* tetragonal Rb3K3Au2O2 in P-4m2, +1.2% uniaxial strain along [110]: DFT-PBE computed bandgap 0.23 eV
* hexagonal boron nitride, +1.6% uniaxial strain along [11-20]: HSE06@PBE computed bandgap 4.72 eV; vs experimental value: unstrained BN (hexagonal, P63/mmc): band gap 6.4 eV (approximate)
* HfNCl in R-3m, +0.8% biaxial strain in the (0001) plane: PBEsol0 computed bandgap 3.91 eV; vs experimental value: unstrained HfNCl (β, R-3m): band gap 3.5 eV (indirect, approximate)
* rhombohedral In2TeSe in R3m: PBE+D3(BJ) (remark: doubtful: the gap is so narrow that the bands may be crossed or inverted) computed bandgap 0.05 eV
* monoclinic Ir2Ni6GeSi3 in Pm: DFT (LDA) computed bandgap 0.00 eV
* orthorhombic BaGe6N8 in Imm2: DFT-PBE computed bandgap 2.99 eV
* hexagonal molybdenum monosulfide in P63/mmc: optB88-vdW computed bandgap 0.00 eV
* monoclinic RuNiGe2 in P21/m: DFT-PBEsol computed bandgap 0.00 eV
* AgSbSe2 in P3m1: DFT-PBEsol computed bandgap 0.46 eV; vs experimental value: AgSbSe2 (Fm-3m): band gap 0.58 eV (298 K)
* 4H-silicon carbide, started as P63mc (form 2): DFT-PBE computed bandgap 2.24 eV; vs experimental value: band gap 3.25 eV (4H, 300 K)
* monoclinic Mg3GeO4 in Cm: revTPSS computed bandgap 2.02 eV
* tetragonal TlAgNiF4 in I4mm: DFT (r2SCAN) computed bandgap 2.33 eV
* cubic cesium hexafluorosilicate in Fm-3m, at 2.5 GPa: DFT (r2SCAN) computed bandgap 8.63 eV
* GaAuS3 in C2/c: HSE06@PBE computed bandgap 1.15 eV
* tetragonal CaTiO3 in I4/mcm, -1.2% biaxial strain in the (001) plane: PBEsol+U computed bandgap 2.79 eV; vs experimental value: unstrained CaTiO3 (Pnma): band gap 3.3 eV (powder, diffuse reflectance)
* GeSc2Te4, sheet: HSE03 computed bandgap 0.00 eV
* rhodochrosite (manganese carbonate) in R-3c: DFT (r2SCAN) (remark: not the ground state) computed bandgap 2.93 eV
* triclinic silver lead pyrophosphate in P-1, -3% uniaxial strain along [100]: HSE06@PBE computed bandgap 3.71 eV
* Pb2SiN4 in Cc: DFT-PBE computed bandgap 0.00 eV
* LuAlZr2O7 in Imma: r2SCAN0 computed bandgap 3.59 eV
* hexagonal Ta5NbC6 in P-6, at 3 GPa: DFT-PBE computed bandgap 0.00 eV
* orthorhombic AuLaH4 in Cmmm, at 4.5 GPa: DFT (r2SCAN) computed bandgap 0.00 eV
* hexagonal MoSSe in P-6m2, +2.25% shear strain between [1-100] and [0001]: GW (G0W0 from PBE) computed bandgap 1.12 eV; vs experimental value: MoSSe (P3m1): band gap 1.96 eV (film, 1 layer, 13 K, scanning tunnelling spectroscopy)
* tetragonal HfZrGe2O8 in I-4, -1% biaxial strain in the (001) plane: HSE06@PBE computed bandgap 6.01 eV